trigonal Zn$_2$SSe (space group P3m1) by GGA-PBEsol -> cell volume per atom 20.8 Å³ per atom
cubic In$_4$Se$_3$S (space group Pm$\bar{3}$m), uniaxial strain ∥ [111]: +1.5% by PET-OMat-S (machine-learned potential) -> cell volume per atom 25.4 Å³ per atom
cubic perovskite potassium niobate by LDA -> cell volume per atom 12.4 Å³ per atom; vs expt.: KNbO3 (P4mm): volume = 12.98 Å³/atom (diffraction)
cubic HfGa$_4$ (space group Im$\bar{3}$m) by GGA-PBE -> cell volume per atom 24.7 Å³ per atom
monoclinic Ge$_4$P$_2$BrI (space group Cm) by GGA-PBEsol -> cell volume per atom 22.5 Å³ per atom
full-Heusler MnNi$_2$Ge, P = 10 GPa by GGA-PBEsol -> cell volume per atom 11.2 Å³ per atom
orthorhombic Ag$_3$Cu$_2$NiSb$_2$ (space group Amm2) by PET-OMat-S (machine-learned potential) (remark: doubtful: it relaxed to a cell whose proportions differ from the given one's by over 8%) -> cell volume per atom 17.4 Å³ per atom
trigonal HfTa$_2$C$_3$ (space group P$\bar{3}$m1), under biaxial strain of -1.2% in the (0001) plane by SevenNet-0 (machine-learned potential) -> cell volume per atom 11.5 Å³ per atom
rhombohedral In$_3$Al$_2$P$_2$As$_3$ (space group R3m) by GFN1-xTB (tight binding) -> cell volume per atom 24.5 Å³ per atom
tetragonal molybdenum monoboride (space group I4$_1$/amd), under biaxial strain of -2.4% in the (001) plane by LDA -> cell volume per atom 9.7 Å³ per atom; vs expt.: unstrained MoB (I41/amd): volume = 10.23 Å³/atom (diffraction)
orthorhombic Ti$_2$N$_2$ClBr (space group Pmm2), under biaxial strain of +0.75% in the (001) plane by PBE+D3(BJ) -> cell volume per atom 17.4 Å³ per atom
trigonal GeSi$_5$C$_6$ (space group P31m) by PBE+D3(BJ) -> cell volume per atom 10.5 Å³ per atom